Calculations on Nb₂Si₂Ge₃C [Fmm2, orthorhombic] with PBE yield a mean atomic volume of 18 Å³ per atom.
With PBE+U, we obtain for MnMg₂Ba₂F₁₀ [C2/m, monoclinic] a mean atomic volume of 14 Å³ per atom.
Calculations on Au₄Ge₃ [R3̄m, rhombohedral] with PBE+D3 (remark: doubtful: it relaxed to a cell whose proportions differ from the given one's by over 8%) yield a mean atomic volume of 19 Å³ per atom.
Calculations on SnTiBa₂O₆ [P4/mmm, tetragonal] (-1% isotropic strain within the (001) plane) with r²SCAN yield a mean atomic volume of 13 Å³ per atom.
Calculations on ordered W₀.₇₅Mo₀.₂₅Se₀.₅Te₁.₅ [Pm, monoclinic] (-1.5% isotropic strain within the (001) plane) with r2SCAN+D3(BJ) yield a mean atomic volume of 24 Å³ per atom.
Calculations on Ruddlesden–Popper Sr3Ti2O7 [I4/mmm] (+2% biaxial strain in the (001) plane) with PBE yield a mean atomic volume of 14 Å³ per atom. When unstrained Sr3Ti2O7 (I4/mmm) is measured, the volume is 12.92 Å³/atom (diffraction).
Calculations on RuV₂TaCN₃ [P3m1, trigonal] with PET-OMAD-S (machine-learned potential) yield a mean atomic volume of 9 Å³ per atom.
With PBEsol, we obtain for ordered W₀.₅Mo₀.₅Si₂ [C2/m, monoclinic] (+1.5% uniaxial deformation along [001]) a mean atomic volume of 13 Å³ per atom.